Simulation summary

According to hybrid DFT (HSE06), BiGe<sub>2</sub>I<sub>12</sub>Tl<sub>5</sub> in R3, no. 146 has a calculated band gap of 2.4 eV.
According to DFT (r2SCAN), Y2Sc2Pb2C in I4/mmm has a calculated band gap of 0.0 eV.
According to hybrid DFT (HSE06), B<sub>2</sub>BeSe<sub>4</sub> in Pc, no. 7 has a calculated band gap of 2.9 eV.
According to hybrid DFT (HSE06), ZrIBr in C2/m has a calculated band gap of 0.9 eV.
According to DD-r2SCANH with spin-orbit coupling, Na2TlAgF6 in R3 has a calculated band gap of 5.9 eV.
At the hybrid DFT (HSE06) level, CsF<sub>6</sub>LuRb<sub>2</sub> in Fm-3m, no. 225 shows a calculated band gap of 7.0 eV.
At the hybrid DFT (HSE06) level, B<sub>2</sub>O<sub>6</sub>SnZr in R-3, no. 148 shows a calculated band gap of 4.5 eV.
At the hybrid DFT (HSE06) level, CoCrGaS<sub>4</sub> in P3m1, no. 156 shows a calculated band gap of 0.4 eV.
According to DFT (r2SCAN), Al<sub>5</sub>Mo in C2/m, no. 12 has a calculated band gap of 0.0 eV.
At the r2SCAN+rVV10 level, AlLa in Cmcm, no. 63 shows a calculated band gap of 0.0 eV. As measured, it has a band gap of 0 eV (a metal, no gap).
According to hybrid DFT (HSE06), CLiNO in R3m, no. 160 has a calculated band gap of 6.3 eV.
According to hybrid DFT (HSE06), Ca<sub>3</sub>OSi in P6<sub>3</sub>/mmc, no. 194 has a calculated band gap of 0.9 eV. Experimentally, Ca3OSi (Pnma) has a band gap of 0.87 eV (powder, diffuse reflectance).
At the r2SCAN+U level, rutile CrO<sub>2</sub> in P4<sub>2</sub>/mnm, no. 136 shows a calculated band gap of 0.0 eV.
At the DD-r2SCANH with spin-orbit coupling level, K2GeCl4F2 in C2/m shows a calculated band gap of 6.9 eV.
At the hybrid DFT (HSE06) level, F<sub>6</sub>Ge<sub>3</sub>Te in P1, no. 1 shows a calculated band gap of 2.5 eV.
According to r2SCAN+rVV10, Cs<sub>2</sub>F<sub>6</sub>NaRh in Fm-3m, no. 225 has a calculated band gap of 2.5 eV.
According to hybrid DFT (HSE06), CuSeTl in P4/nmm, no. 129 has a calculated band gap of 0.5 eV. Experimentally, CuSeTl (P4/nmm) has a band gap of 0.56 eV (polycrystal, doped, Arrhenius fit of Hall carrier density).
At the DFT (r2SCAN) level, AgCa<sub>2</sub>LiP<sub>2</sub> in Pnma, no. 62 shows a calculated band gap of 1.0 eV.
At the hybrid DFT (HSE06) level, In3SeS2 in Cm shows a calculated band gap of 1.5 eV.
According to DFT (r2SCAN), AuCN in R3m, no. 160 has a calculated band gap of 3.4 eV.
According to hybrid DFT (HSE06), AsTe<sub>2</sub>Tl in P2<sub>1</sub>, no. 4 has a calculated band gap of 0.5 eV. Measurements on AsTe2Tl (amorphous) find an optical gap of 0.62 eV (300 K).
According to DD-r2SCANH with spin-orbit coupling, GaKO<sub>2</sub> in Ima2, no. 46 has a calculated band gap of 6.6 eV.
At the DFT (r2SCAN) level, AgBi<sub>2</sub>KS<sub>4</sub> in R-3m, no. 166 shows a calculated band gap of 1.2 eV.
At the DFT (r2SCAN) level, RhIr3B in R3m shows a calculated band gap of 0.0 eV.